First-principles data

We ran PET-OMat-S (machine-learned potential) on In3Ga4P4As3 (R3m) and found that its lowest Γ-point phonon frequency excluding acoustic modes (imaginary reported as negative) is 30.30 cm^-1. When Hf2Ta3WC6 (P-3m1) is calculated with SevenNet-l3i5 (machine-learned potential), the G_VRH is 140.4 GPa, the VRH Young's modulus is 365.2 GPa, the single-crystal elastic constant C11 is 483.4 GPa, the single-crystal elastic constant C12 is 198.6 GPa, the single-crystal elastic constant C13 is 230.8 GPa and the single-crystal elastic constant C33 is 461.5 GPa. We ran LDA on SrCO3 (Ama2) (remark: doubtful) and found that its directionally averaged hole effective mass (harmonic mean) is 2.886 m_0. When Ti2PdAgAl2 (P-6m2) is calculated with r²SCAN, the average volume per atom is 15.8 Å^3/atom. We ran AM05 on La3P2Te (Immm) and found that its formation energy is -1.58 eV per atom. We ran HSE06 on Hf2TaInC (P4/mmm) and found that its formation energy is -0.42 eV per atom. We ran SevenNet-0 (machine-learned potential) on Sr3CaTe4 (Cmmm) and found that its formation energy is -1.73 eV per atom. We ran r²SCAN on GePb2Si2C4Sn (P1) (+1% uniaxial strain along [001], other dimensions held) (remark: without LO-TO splitting) and found that its maximum zone-center phonon frequency (no LO-TO splitting) is 721 cm^-1. When Rb2Pb2S3 (C2/m) is calculated with r²SCAN (remark: doubtful), the directionally averaged hole effective mass (harmonic mean) is 0.545 m_0. We ran LAK on ZrCu2 (P2_1/m) (same cell size and shape as ZrGe2) and found that its density of electronic states g(E) within roughly 0.2 eV on either side of the Fermi level is 0.987 states/eV per atom. When cubic Li3Sb is calculated with PET-OMAD-S (machine-learned potential), the average volume per atom is 17.0 Å^3/atom. Measurements on it find a volume of 17.64 Å³/atom (diffraction). When Mg2AuN (R3m) is calculated with mBEEF, the density of electronic states g(E) within roughly 0.2 eV on either side of the Fermi level is 0.120 states/eV per atom. When BaLa2Ru (R3m) is calculated with MACE-MPA-0 (machine-learned potential), the lowest Γ-point phonon frequency excluding acoustic modes (imaginary reported as negative) is 26.41 cm^-1. When CaIn2Zn3 (P4/mmm) is calculated with r²SCAN, the length of lattice vector a is 3.640 Å, the lattice parameter c is 9.685 Å, the ρ is 6.030 g/cm3, the mean nearest-neighbour (NN) spacing is 2.935 Å and the In–neighbour distance averaged over the 14 closest atoms is 3.177 Å. When IF3 (Cmc2_1) (pressure: 1 GPa) is calculated with HSE06+D3(BJ), the theoretical band gap is 3.03 eV. When CaAlInO4 (P2_1/m) is calculated with HSE06, the theoretical band gap is 4.48 eV. We ran r²SCAN on InSc2Zr (P4/mmm) and found that its theoretical band gap is 0.00 eV. We ran PBEsol on TiAgCu (I4mm) (same cell size and shape as ZrAgCu) and found that its lowest Γ-point phonon frequency excluding acoustic modes (imaginary reported as negative) is 129.7 cm^-1. When Pb6CdSe7 (I4/mmm) is calculated with optB88-vdW, the average volume per atom is 30.1 Å^3/atom. We ran LDA on CrB-type CaSi (Cmcm) (-3% uniaxial deformation along [100]) and found that its average volume per atom is 21.9 Å^3/atom. Experiment gives unstrained CaSi (Cmcm) a volume of 24.22 Å³/atom (diffraction). When rhombohedral KNbO3 (R3m) (+3% uniaxial strain along [11-20]) is calculated with r²SCAN+rVV10, the theoretical band gap is 2.62 eV. We ran HISS+SOC on La4CuIn3 (Pmm2) (-0.5% uniaxial strain along [010]) and found that its density of electronic states g(E) within roughly 0.2 eV on either side of the Fermi level is 0.674 states/eV per atom. When CsRb2BiF6 (R3) is calculated with PBEsol, the total (electronic + ionic) dielectric constant is 6.8. We ran rMS-RPBEl on Hf2MoPt (Fm-3m) and found that its formation energy is -0.67 eV per atom. We ran MS1 on LaNiSi (I4_1md) and found that its density of electronic states g(E) within roughly 0.2 eV on either side of the Fermi level is 0.746 states/eV per atom. We ran rVV10 on CuSiO3 (Pmma) (+3% uniaxial deformation along [010]) (remark: not the ground state) and found that its net spin moment is 0.20 μ_B/atom. When NiAl4Sn (P4/mmm) is calculated with TM, the theoretical band gap is 0.00 eV. When Ti2FeB6 (R-3m) is calculated with HSE06, the net spin moment is 0.46 μ_B/atom. We ran r²SCAN on half-Heusler HfNiPb and found that its directionally averaged hole effective mass (harmonic mean) is 0.420 m_0. We ran HSE06 on Ga3AlN4 (I-42m) (-1.5% uniaxial strain along [001]) and found that its theoretical band gap is 3.64 eV. In the lab, Al0.25Ga0.75N (alloy) shows an optical gap of 4.2 eV (film, nanostructure, 10 K, approximate absorption edge, waveguide layer in GaN quantum dot heterostructure, photoluminescence excitation). When Zr4CO3 (P2/m) is calculated with LDA, the density of electronic states g(E) within roughly 0.2 eV on either side of the Fermi level is 0.340 states/eV per atom. When Pb4Hg2Se5Te (P-3m1) is calculated with PBEsol, the lowest Γ-point phonon frequency excluding acoustic modes (imaginary reported as negative) is 11.15 cm^-1.